| Compound | Space group | System | Method | Remark | Result | measured |
|---|---|---|---|---|---|---|
| ZrTaSi | I4/mmm | - | PET-OMAD-S (machine-learned potential) | - | formation enthalpy -0.77 eV per atom | - |
| CsLuSe2 | P63/mmc | at the lattice parameters of CsLuS2 | DFT (r2SCAN) | - | calculated Eg (direct) 2.813 eV | - |
| Mn3Co4Ge | I4/mmm | - | DFT (r2SCAN) | - | min. optical phonon freq. at Γ (imag. as negative) 179.2 cm⁻¹ | - |
| AgGaSiSe4 | I-4 | - | r2SCAN+D3(BJ) | - | formation enthalpy -0.52 eV per atom | - |
| h-BN-type magnesium oxide | - | at 2 GPa | PET-OMat-S (machine-learned potential) | - | mean phonon thermal conductivity κph at a temperature of 300 K 74.38 W/m·K; phonon thermal conductivity κph in the plane normal to c at 300 K 53.27 W/m·K; phonon thermal conductivity along the c-axis at 300 K 116.6 W/m·K; orientation-averaged phonon thermal conductivity at 300 K for isotopically pure material 80.23 W/m·K | MgO (Fm-3m) at ambient pressure: thermal conductivity = 60 W/(m K) (295 K), thermal conductivity = 42 W/(m K) (298 K) |
| TiCo3 | R-3m | - | PBEsol+SOC | - | magnetic moment per atom 0.66 μ_B/atom | - |
| CsZnInBr2Cl4 | C2 | - | DFT-PBEsol | doubtful | direction-averaged hole mass mh (harmonic mean) 4.583 mₑ | - |
| Ti2ZrAl6 | P6/mmm | - | revTPSS | - | DOS near EF (about ±0.2 eV) 0.747 states/eV per atom | - |
| Al4C2SSe | I-4 | +1.8% shear, axes [100] and [001] | hybrid DFT (HSE06) | - | calculated Eg (direct) 2.272 eV | - |
| Lu3ScB8 | P6/mmm | - | DFT-PBEsol | doubtful | highest Γ-point phonon frequency of the simulation cell 737.0 cm⁻¹ | - |
| Co2NiAl2 | R3m | - | r2SCAN+rVV10 | doubtful: it includes the strain energy of another functional's geometry | formation enthalpy -0.33 eV per atom | - |
| copper(III) fluoride | P6322 | - | hybrid DFT (HSE06) | - | calculated E_gap 0.00 eV | - |
| La2Ir2Cu | Immm | - | DFT (r2SCAN) | - | DOS near EF (about ±0.2 eV) 0.578 states/eV per atom; directionally averaged bare plasma frequency 4.052 eV; orientationally averaged ρλ figure of merit 15.72 10⁻¹⁶ Ω m² | - |
| W2Co6Al3Cu | I4mm | - | hybrid DFT (HSE06) | - | formation enthalpy 0.06 eV per atom | - |
| SrBiS2Cl | C2/m | - | WC | - | CBM effective mass 0.34 mₑ | - |
| SrGe4O9 | C2 | - | r2SCAN+rVV10 | - | CBM effective mass 0.35 mₑ | - |